Simulation summary

We ran GGA-PBEsol on Nb₄Mn₃Fe in Pmmm, no. 47 (+1.6% biaxial strain in the (010) plane) and found that its net spin moment is 0.08 μ_B/atom.
When Pd2Si in P-62m (+1.5% uniaxial strain along [11-20]) is calculated with TM, the average DOS within approximately ±0.2 eV of the Fermi level is 0.210 states/eV per atom.
When rubidium dichloroiodide in P6₃/mmc, no. 194 is calculated with HSE06 hybrid DFT, the CBM effective mass is 0.89 m_e.
When Cd3Cu2O5 in Immm (on the lattice of Ca3Cu2O5) is calculated with r2SCAN meta-GGA, the average nearest-neighbor distance ⟨dNN⟩ is 2.050 angstrom and the average Cd-site bond length (first coordination sphere) is 2.470 angstrom.
We ran HSE06 hybrid DFT on BiO2 in C2/c (-1.5% biaxial strain in the (100) plane) and found that its computed band gap Eg is 2.58 eV. In experiments on unstrained BiO2 (monoclinic, C2/c), the optical gap is 2.0 eV (powder, UV-Vis diffuse reflectance).
We ran rev-vdW-DF2 on ordered VSe₁.₅Te₀.₅ in P6̄m2, no. 187 and found that its average DOS within approximately ±0.4 eV of the Fermi level is 0.584 states/eV per atom, its spin polarisation in the vicinity of the Fermi level is -23.56 % and its maximum atom-resolved spin moment is 0.874 Bohr magnetons.
We ran revTPSS on HgBeP in P63/mmc (on the lattice of NaBeP) and found that its computed band gap Eg is 0.00 eV.
When C15 TiCo2 in Fd-3m is calculated with EAM (force field), the bulk modulus is 158 GPa.
We ran MACE-MPA-0 (machine-learned potential) on MgBi2O6 in P42/mnm and found that its mean atomic volume is 13.4 Å³/atom.
We ran r2SCAN+D3(BJ) on Pt₃ZrTeSe₇ in P3m1, no. 156 (-1.5% uniaxial strain along [11-20]) and found that its mean atomic volume is 22.8 Å³/atom.
When Si₅H₁₀N₂Te₂ in C2/c, no. 15 (at 6 GPa) is calculated with DFT-LDA, the computed minimum direct band gap is 1.745 eV.
We ran HSE06+D3 on C₁₇H₂₂B₁₀ in P1̄, no. 2 (at 1 GPa) and found that its cell length a is 6.613 angstrom, its b is 11.51 angstrom, its lattice constant c is 12.28 angstrom, its density is 1.327 g cm⁻³, its average nearest-neighbor distance ⟨dNN⟩ is 1.163 angstrom and its minimum first-shell coordination distance d_min of B is 1.174 angstrom. Experimentally, C17H22B10 (P-1) has a = 6.971, b = 11.76, c = 12.98 Å (single crystal, 293 K, single-crystal X-ray diffraction, on the paper's own axes).
We ran N12 on HgZn₃S₃Te in R3m, no. 160 (-0.8% biaxial strain in the (0001) plane) and found that its mean atomic volume is 22.4 Å³/atom.
When InAlO₃ in R3c, no. 161 (-1% biaxial strain in the (10-10) plane) is calculated with GGA-PBEsol, the static dielectric constant ε0 is 13.7.
When CaGd₃Se₄ in Cmmm, no. 65 is calculated with SevenNet-0 (machine-learned potential) (remark: not the ground state), the isotropic shear modulus μ (Hill approximation) is 22.07 GPa, the Hill Young's modulus EH is 59.71 GPa, the Voigt-Reuss-Hill Poisson ratio ν_VRH is 0.353, the aggregate compressional wave velocity VP is 3.772 km s⁻¹, the polycrystalline shear wave velocity is 1.800 km s⁻¹ and the Debye temperature from elastic constants is 205.5 K.
We ran r2SCAN meta-GGA on HfPo in P63/mmc and found that its cell length a is 3.730 angstrom, its lattice constant c is 8.561 angstrom, its density is 12.47 g cm⁻³ and its average nearest-neighbor distance ⟨dNN⟩ is 3.036 angstrom. When HfPo (P63/mmc) is measured, a = 4.058, c = 6.717 Å.
When Cd₂Sn₂S₃Se in R3̄m, no. 166 is calculated with HSE06 hybrid DFT, the computed band gap Eg is 0.51 eV.
We ran mBEEF on SnTi3Se6Te2 in P3m1 (at 4.5 GPa) and found that its average DOS within approximately ±0.4 eV of the Fermi level is 0.417 states/eV per atom.
When MnCo₂Ga₃ in P4/mmm, no. 123 is calculated with HSE06 hybrid DFT, the computed band gap Eg is 0.00 eV.
We ran HSE06+D3 on In₂Al₅GaTe₄S₄ in Cm, no. 8 (+1.2% biaxial strain in the (100) plane) and found that its maximum first-shell bond length around gallium is 2.510 angstrom and its out-of-plane strain normal to (100) is -0.831 %.
We ran GGA-PBEsol on AgBiS in P1, no. 1 and found that its E_f is -0.06 eV/atom.
When GaSF in P3m1 (at 2 GPa) is calculated with HSE06+D3, the cell length a is 3.613 angstrom, the lattice constant c is 4.899 angstrom, the density is 3.621 g cm⁻³, the average nearest-neighbor distance ⟨dNN⟩ is 1.931 angstrom and the volume change is -5.495 %.
We ran GGA-PBEsol on LuAgSe₂ in P4̄2₁m, no. 113 and found that its Debye temperature from elastic constants is 229.8 K.
When Ti₂CuAl in P2₁/m, no. 11 is calculated with PET-MAD-S 1.6 (machine-learned potential), the mean atomic volume is 15.2 Å³/atom.